Formula  Space group  expt.  Theory  Mean atomic volume [Å³ per atom]
cristobalite-type BPO4  I-4  volume = 10.38 Å³/atom (diffraction)  AM05  10.9
ZnCr2O4  Fd-3m  volume = 10.32 Å³/atom (298 K, diffraction)  r²SCANh  10.2